Crystal	Space group	Case	Theory	Formation energy [eV per atom]	experiment
CaLa2GeO6	R-3	-	r2SCAN+rVV10	-3.18	-
NaCl-type cesium iodide	-	-	r2SCAN+rVV10	-1.76	CsI (Pm-3m): formation enthalpy -337 kJ/mol (298 K)
Fe₂Zn₂OTe₃	P4̄m2, No. 115	-	r²SCAN	-0.35	-
Mn3FeSi4	R3	-	r²SCAN	-0.32	-
TaAu₄ intermetallic	I4/m, No. 87	-	r²SCAN	0.02	-
NbCrCo	Amm2	-	r²SCAN	0.04	-
C15 Ir₂Y	Fd3̄m, No. 227	-	r²SCAN	-0.87	formation enthalpy -178 kJ/mol (give or take 0.029, by direct-synthesis calorimetry)
ScGeTe4	C2/m	-	r2SCAN0	-0.62	-
zirconium molybdenum carbide (Zr₂Mo₂C₃)	C2/m, No. 12	-	r²SCAN	-0.62	-
BeSiP₂	I4̄2d, No. 122	-	LAK	-0.45	-
α-Sn₃Co	-	no spin	r2SCAN+rVV10	0.04	-
V5SiC2	Cmcm	-	r²SCAN	-0.60	-
NbVCo intermetallic	Amm2, No. 38	-	PBEsol	-0.19	-
wurtzite mercury selenide	-	-	r2SCAN+rVV10	-0.23	HgSe (F-43m): formation enthalpy -43.3 kJ/mol
HfSe₂S	P2₁/m, No. 11	-	optB86b-vdW	-1.14	-
cesium oxide	R3̄m, No. 166	-	HSE06	-0.91	formation enthalpy -345.9 kJ/mol, or -1.195 eV/atom (298 K, thermochemical tables)
ordered Hf₀.₅Zr₀.₅N	R3̄m, No. 166	-	r²SCAN	-1.92	-
technetium silicide (Tc₂Si)	I4/mmm, No. 139	-	r²SCAN	-0.43	-
Fe7Ge4	Cmcm	-	r²SCAN	0.03	-
UCo₅ intermetallic	R3̄m, No. 166	no spin	r²SCAN	0.24	-
nickel cobalt sulfide (NiCoS₄)	P2₁/c, No. 14	-	r²SCAN	-0.44	-
mercury beryllium telluride (Hg₃BeTe₄)	I4̄2m, No. 121	-	r2SCAN+rVV10	-0.22	-
calcium molybdenum boride (CaMoB₃)	P2₁/m, No. 11	-	r²SCAN	-0.44	-
Sc₂TeSe₂	Immm, No. 71	-	r²SCAN	-1.77	-
Mn15Co4Ga	P4/mmm	-	r²SCAN	-0.09	-
Cu₃SiO₄	Cmme, No. 67	-	r²SCAN	-1.43	-
KInSe2	I-42d	-	r2SCAN+rVV10	-1.06	-
YZnSn₂ intermetallic	P4/nmm, No. 129	-	r²SCAN	-0.48	-
TaRu2	Pnma	-	r²SCAN	-0.32	-
stannite SnBeCu₂S₄	-	-	r2SCAN+rVV10	-0.62	-
titanium chromium arsenide (TiCrAs)	P6̄2m, No. 189	-	r²SCAN	-0.62	-
Ca3SbN	Pm-3m	-	r2SCAN+rVV10	-1.33	-